Crystal & Symmetry & Case & Functional & Remark & Result & lab value \\
\hline
intermetallic CaMg2Au2 & I4/mmm & In-on-Mg substitution, site fraction 1/10 & r2SCAN+SOC & doubtful: it includes the strain energy of another functional's geometry & substitution energy 0.13 eV & - \\
gold cobalt oxide (AuCoO2) & R-3m & - & PET-OMat-S (machine-learned potential) & - & V/N 11.2 Å3/atom & - \\
Sr2CaAu & Pnma & (001) surface, 10.7 Å film & r2SCAN meta-GGA & - & near-Fermi-level density of states (DOS, window half-width ≈ 0.2 eV) 0.870 states/eV per atom & - \\
indium titanium oxide (In2Ti2O7) & C2/m & - & HSE06 hybrid DFT & - & V/N 13.7 Å3/atom & - \\
Ge4Si & I41/amd & - & MACE-MPA-0 (machine-learned potential) & - & ΔHf 0.01 eV/atom & - \\
rhombohedral BaBiO3 & - & Sn-on-Bi substitution (site 1 of 2), site fraction 1/6 & OFR2 & doubtful: it includes the strain energy of another functional's geometry & substitution energy -1.80 eV & - \\
manganese vanadium boride (MnVB6) & Cm & - & MACE-MPA-0 (machine-learned potential) & - & compression modulus 258 GPa & - \\
magnesium cadmium mercury telluride (MgCd3Hg2Te6) & C2 & In-on-Hg substitution (site 2 of 2), site fraction 1/6 & r2SCAN meta-GGA & - & calculated largest gap near EF 0.836 eV; calculated HOMO-LUMO energy gap ΔEHL 0.000 eV & - \\
intermetallic LaTa2Ru3(110) surface & P4/mmm & slab thickness = 4.4 Å & HSE06 hybrid DFT & doubtful: it includes the strain energy of another functional's geometry & surface energy γ 1.97 J m⁻² & - \\
SrB4O7 & Pmn21 & F-on-O substitution (site 3 of 4), site fraction 1/28 & r2SCAN+D3(BJ)-ATM & - & net magnetic moment of the simulation cell (spin only) 1 μB; largest atomic spin magnetic moment 0.222 μB & - \\
palladium ruthenium fluoride (PdRuF6) & R-3 & Os-on-Ru substitution, site fraction 1/4 & DFT (PBEsol) & doubtful: the cells may be in different spin or electronic states, so their differences needn't come from the stated change & substitution energy 0.50 eV & - \\
intermetallic MgIrSn & P4/nmm & - & DFT (PBEsol) & - & near-Fermi-level density of states (DOS, window half-width ≈ 0.4 eV) 0.375 states/eV per atom; Hill shear modulus 33.18 GPa; Young's modulus E in the Hill approximation 89.27 GPa; single-crystal elastic constant C11 179.4 GPa; single-crystal elastic constant C12 55.99 GPa; single-crystal elastic constant C13 56.35 GPa & - \\
gallium aluminum arsenide (Ga6AlAs7) & I-4m2 & S-on-As substitution (site 4 of 4), site fraction 1/14 & DFT (PBEsol) & - & substitution energy 0.14 eV & - \\
HgSnBi2 & Fm-3m & (110) surface, 13.5 Å film & r2SCAN+SOC & - & vacuum work function 4.06 eV & - \\
Ti6GeSi2 & P31m & Mn-on-Ti substitution (11-fold site), site fraction 1/18 & r2SCAN meta-GGA & - & length of lattice vector a 6.884 angstrom; lattice parameter c 3.468 angstrom; average distance from the impurity site to the 11 nearest atoms 2.859 angstrom; relative variation of the volume per atom -0.214 % & - \\
Ni3GeS2Se2 & C2 & Au-on-Ni substitution (site 2 of 2), site fraction 1/12 & BEEF-vdW & doubtful: it includes the strain energy of another functional's geometry & substitution energy 0.91 eV & - \\
titanium cobalt phosphide (TiCoP) & Pnma & (001) surface plane, slab thickness = 6.8 Å & HISS & - & vacuum work function 3.60 eV & - \\
intermetallic La8CuSn2 & P-1 & - & DFT (PBEsol) & - & near-Fermi-level density of states (DOS, window half-width ≈ 0.4 eV) 1.192 states/eV per atom; Hill shear modulus 11.88 GPa; Young's modulus E in the Hill approximation 32.48 GPa; Hill-averaged Poisson ratio 0.367; speed of sound (longitudinal, polycrystalline) 2.821 km/s; S-wave velocity of the polycrystalline material 1.294 km/s & - \\
intermetallic BaCa2LaNi & P4/mmm & neutral Ca on the La site, 30-atom supercell & vdW-DF2 & - & near-Fermi-level density of states (DOS, window half-width ≈ 0.4 eV) 1.018 states/eV per atom & - \\
AgP2BiSe6 & R-3 & ultrathin sheet, N = 2 layers & HSE06@PBE & - & calculated band-gap energy 2.35 eV & bulk AgP2BiSe6 (R-3): band gap 1.4 eV (powder, 295 K, diffuse reflectance) \\
Bi2STeI2 & - & ultrathin sheet & SCAN & doubtful & E_vac − E_CBM 4.81 eV & - \\
intermetallic ZrNiCuAl & P-3m1 & Hg-on-Al substitution (next to 6 Ni), site fraction 1/8 & HSE06 hybrid DFT & - & near-Fermi-level density of states (DOS, window half-width ≈ 0.4 eV) 0.435 states/eV per atom & - \\
intermetallic Nb2Cr & I4/mmm & neutral H interstitial defect, 27-atom supercell & rVV10 & - & near-Fermi-level density of states (DOS, window half-width ≈ 0.4 eV) 1.026 states/eV per atom & - \\
K3RbCu2Au2Cl4Br8 & P-4m2 & - & MACE-MPA-0+D3(BJ) (machine-learned potential) & - & ΔHf -1.14 eV/atom & - \\
intermetallic Pt2Pd & I4/mmm & neutral Pd vacancy defect, in the palladium-rich limit, using a cell of 27 atoms & DFT-LDA & doubtful: it includes the strain energy of another functional's geometry & formation energy E_f 1.95 eV & - \\
lead mercury selenide (PbHg3Se4) & I-42m & - & r2SCAN meta-GGA & - & conduction-band effective mass 0.25 mₑ & - \\
gallium aluminum sulfide (GaAlS3) & Pnma & neutral Al on the Ga site, 40-atom supercell & HSE06 hybrid DFT & - & calculated largest gap near EF 3.827 eV; calculated HOMO-LUMO energy gap ΔEHL 3.827 eV & - \\
Ta3V2CN4 & P-6m2 & neutral N vacancy (next to 6 Ta), 40-atom cell & rMS-RPBEl & - & near-Fermi-level density of states (DOS, window half-width ≈ 0.4 eV) 0.361 states/eV per atom & - \\
manganese zinc nitride (MnZn2N3) & Cmc21 & (100) surface plane, slab thickness = 9.4 Å & DFT (PBEsol) & not the ground state & near-Fermi-level density of states (DOS, window half-width ≈ 0.2 eV) 0.296 states/eV per atom; spin polarisation in the vicinity of the Fermi level -26.02 %; largest atomic spin magnetic moment 1.356 μB & - \\
ordered Ba2CN2BrI0.5Cl0.5 & P1 & - & PET-MAD-S 1.6 (machine-learned potential) & - & S-wave velocity of the polycrystalline material 1.626 km/s; Debye characteristic temperature from elastic data 180.9 K & - \\
Be2Si2As3P & C2 & - & DFT (PBEsol) & - & compression modulus 86 GPa & - \\
intermetallic V5W4Cr(110) surface & P4/mmm & slab thickness = 8.5 Å & r2SCAN meta-GGA & - & surface energy γ 3.07 J m⁻² & - \\